Computed values

orthorhombic MnCoB2 (manganese cobalt boride) (Pmc21)
functional: r²SCAN
net moment: 0.58 μB/atom
expt.: Co0.5Mn0.5B (alloy, Pnma): saturation moment per atom = 0.4245 μB (VSM)

tetragonal Ta4WC5 (tantalum tungsten carbide) (I4/mmm), (110) surface, 8.8 Å thick layer
functional: HSE
density of states within about 0.2 eV of the Fermi level: 0.267 states/eV per atom

(11-20)-oriented rhombohedral ordered MgSe0.5Te0.5 surface (R3m), 15.3 Å thick layer
functional: TASK
calculated band gap: 3.98 eV

(010)-oriented orthorhombic Ti2ZrSiO8 surface (Cmmm), 9.7 Å thick layer
functional: GGA-PBEsol
ionization energy: 6.78 eV

La6NO5 (C2/m), (010) surface, 5.4 Å film
functional: HSE
density of states within about 0.2 eV of the Fermi level: 0.665 states/eV per atom

Nb3Au2 (I4/mmm)
functional: BLYP
density of states within about 0.4 eV of the Fermi level: 0.674 states/eV per atom

(101)-oriented tetragonal Co-In compound CoIn2 surface (I4/mcm), 10.5 Å thick layer
functional: r²SCAN
remark: doubtful: it includes the strain energy of another functional's geometry
surface energy: 0.81 J/m2

triclinic Hf2AgLi3Ba4S10 (P1)
functional: PET-OMat-S+D3(BJ) (machine-learned potential)
elastic Debye temperature: 255.7 K

Sn4Pb3GeSe2Te6 (Pm)
functional: GGA-PBEsol
energy of mixing from Sn2Ge2SeTe3 and Sn2Pb2SeTe3 in the R3m structure: 8.484 meV/atom

tetragonal YTaGe (yttrium tantalum germanide) (P4/nmm), substitutional Sb impurity at the Ge site, substitution level 1/8
functional: HSE
substitution energy: 0.04 eV

(0001)-oriented rhombohedral Sr-Bi compound Sr3Bi2 surface (R-3c), 10.8 Å thick layer
functional: HSE
ionization energy: 2.28 eV

tetragonal Sr2ZrTiO6 (strontium zirconium titanium oxide) (I4/m), (100) surface, 8.4 Å thick layer
functional: GGA-PBEsol
ionization energy: 6.09 eV